Calculated properties

With DFT (r2SCAN), we obtain for the Pt(Ti)^× defect in Pt2TiZrSi2 (P-4m2, No. 115) (simulation box of 48 atoms) a calculated largest E_g near the Fermi energy of 0.429 eV and a calculated energy separation between the highest filled and lowest empty states of 0.108 eV.

Calculations on the Si(Ni) defect in NiBaO3 (P6_3mc, No. 186) (substitution level 1/6) with hybrid DFT (HSE06) yield a calculated largest E_g near the Fermi energy of 3.160 eV and a calculated energy separation between the highest filled and lowest empty states of 3.160 eV.

Calculations on the Cr(In) defect (site 1 of 2) in c-In2O3 (substitution level 1/16) with hybrid DFT (HSE06) (remark: doubtful) yield a calculated largest E_g near the Fermi energy of 2.348 eV. Experiment gives undoped In2O3 (cubic bixbyite, Ia-3) a band gap of 2.9 eV.

Calculations on the La(Y) defect in InY3O6 (R-3, No. 148) (substitution level 1/12) with DFT (PBEsol) yield a calculated largest E_g near the Fermi energy of 3.494 eV and a calculated energy separation between the highest filled and lowest empty states of 3.494 eV. In experiments on Y1.5In0.5O3 (alloy, Ia-3), the band gap is 4.7 eV (film, UV-vis transmission).

Calculations on the B(Si) defect in Ag2MgSiSe4 (I-42m, No. 121) (substitution level 1/4) with DFT (r2SCAN) yield a calculated largest E_g near the Fermi energy of 1.171 eV and a calculated energy separation between the highest filled and lowest empty states of 0.000 eV.

Calculations on the Al(Si) defect (site 2 of 3) in GeSi7 (I-42m, No. 121) (substitution level 1/28) with r2SCAN+rVV10 yield a calculated largest E_g near the Fermi energy of 0.486 eV and a calculated energy separation between the highest filled and lowest empty states of 0.000 eV.

With DFT (r2SCAN), we obtain for a neutral Cd-on-Te antisite (next to 4 Cd) in Mg3Cd3Se4Te2 (P3m1) (48-atom cell) a calculated largest E_g near the Fermi energy of 0.946 eV and a calculated energy separation between the highest filled and lowest empty states of 0.061 eV.

With hybrid DFT (HSE06), we obtain for Hf substituting for Cd in Cd2SnO4 (Pbam) (1 in 8) a calculated largest E_g near the Fermi energy of 1.579 eV and a calculated energy separation between the highest filled and lowest empty states of 0.000 eV.

Calculations on the V(B)^× defect in Al6BAs7 (R3m, No. 160) (simulation box of 56 atoms) with hybrid DFT (HSE06) (remark: doubtful: the k-mesh, or the interpolation on it, may be too coarse) yield a calculated largest E_g near the Fermi energy of 0.437 eV and a calculated energy separation between the highest filled and lowest empty states of 0.118 eV.

With GW (G₀W₀@HSE06), we obtain for orthorhombic ZnCu2SiSe4 a calculated largest E_g near the Fermi energy of 1.651 eV and a calculated energy separation between the highest filled and lowest empty states of 1.651 eV. In experiments on it, the band gap is 2.35 eV (roughly, a direct gap, at room temperature, by electrolyte electroreflectance, on a single crystal).

Calculations on a neutral Y-on-La antisite (site 1 of 2) in La2YLuO6 (R3) (30-atom cell) with RS-DDH yield a calculated largest E_g near the Fermi energy of 6.091 eV and a calculated energy separation between the highest filled and lowest empty states of 6.091 eV.

Calculations on SnTl2MgS4 (I-42m, No. 121) with hybrid DFT (HSE06) yield a calculated largest E_g near the Fermi energy of 1.471 eV and a calculated energy separation between the highest filled and lowest empty states of 1.471 eV.

With r2SCAN+D3(BJ), we obtain for the H(O) defect in rock salt BaO (substitution level 1/16) a calculated largest E_g near the Fermi energy of 2.316 eV and a calculated energy separation between the highest filled and lowest empty states of 0.000 eV. As measured, undoped BaO (Fm-3m) has a band gap of 3.9 eV.

With DFT (LDA), we obtain for the S(O) defect (6-fold site) in SnCa6O8 (Fm-3m, No. 225) (substitution level 1/16) a calculated largest E_g near the Fermi energy of 2.826 eV and a calculated energy separation between the highest filled and lowest empty states of 2.826 eV.

Calculations on neutral interstitial vanadium in V2BeO6 (C2, No. 5) (simulation box of 36 atoms) with r2SCAN+D3(BJ)-ATM (remark: doubtful) yield a calculated largest E_g near the Fermi energy of 1.387 eV.

Calculations on ferroelectric NbLiO3 with AM05 yield a calculated largest E_g near the Fermi energy of 3.470 eV and a calculated energy separation between the highest filled and lowest empty states of 3.470 eV. As measured, it has an optical gap of 3.72 eV (single crystal, undoped).

With hybrid DFT (HSE06), we obtain for the Cl(Se) defect in ZnHgSe2 (P-4m2, No. 115) (substitution level 1/16) a calculated largest E_g near the Fermi energy of 0.811 eV and a calculated energy separation between the highest filled and lowest empty states of 0.000 eV.

With HSE06+D3, we obtain for B substituting for C (site 1 of 4) in AgC6F5 (Cmcm) (4.17% B) a calculated largest E_g near the Fermi energy of 2.361 eV, a calculated energy separation between the highest filled and lowest empty states of 1.360 eV, a net magnetic moment of the simulation cell (spin only) of 1 μB and a maximum local spin moment of 0.196 μB.

Calculations on Sn3Ge5Se3Te5 (Pm, No. 6) with hybrid DFT (HSE06) yield a calculated largest E_g near the Fermi energy of 0.377 eV and a calculated energy separation between the highest filled and lowest empty states of 0.377 eV.

Calculations on the Se(Br) defect in HfCl2Br2 (P2/c, No. 13) (substitution level 1/12) with DFT (r2SCAN) yield a calculated largest E_g near the Fermi energy of 1.926 eV and a calculated energy separation between the highest filled and lowest empty states of 0.895 eV.

With r2SCAN+rVV10, we obtain for a neutral Al vacancy in Ta2Co2AlSb (I-42d) (24-atom cell) a calculated largest E_g near the Fermi energy of 0.481 eV and a calculated energy separation between the highest filled and lowest empty states of 0.000 eV.

Calculations on the Sc(Ga) defect in Ga2Te5 (I4/m, No. 87) (substitution level 1/8) with DFT (r2SCAN) yield a calculated largest E_g near the Fermi energy of 1.289 eV and a calculated energy separation between the highest filled and lowest empty states of 1.289 eV. Experiment gives Ga2Te5 (I4/m) a smallest direct gap of 1.36 eV (film, optical absorption corrected for scattering).

With HSEsol, we obtain for the Hf(In) defect in VInO4-V (substitution level 1/4) (remark: doubtful) a calculated largest E_g near the Fermi energy of 1.530 eV.

With hybrid DFT (HSE06), we obtain for the Ru(S) defect in GaS (R-3m, No. 166) (substitution level 1/14) (remark: doubtful) a calculated largest E_g near the Fermi energy of 1.187 eV. In experiments on GaS (3-layer polytype, R-3m), the band gap is 2.55 eV (film, room-temperature photoluminescence).